First-principles data

PET-OMat-S (machine-learned potential) predicts that TiO2(B) in C2/m (-0.8% biaxial strain in the (001) plane) has an atomic volume of 12.1 Å³/atom. Measurements on unstrained TiO2 (P42/mnm) find a volume of 10.40 Å³/atom (diffraction).
PBEsol predicts that ThIrGa in P-62m has a formation enthalpy of -0.90 eV atom⁻¹.
r2SCAN+rVV10 predicts that GeBi$_2$Ga$_2$Te$_7$ in P3m1, no. 156 (at 1.5 GPa) (remark: doubtful: the average over energy may be far from the value at the Fermi level itself, and can even change the other way) has a density of states N(E) averaged over approximately E$_F$ ± 0.4 eV of 0.269 states/eV per atom.
PET-MAD-S 1.6 (machine-learned potential) gives CrB-type NiB (+1.5% uniaxial strain along [001], other dimensions held) a lowest zone-center optical phonon frequency (negative if imaginary) of 180.3 cm-1.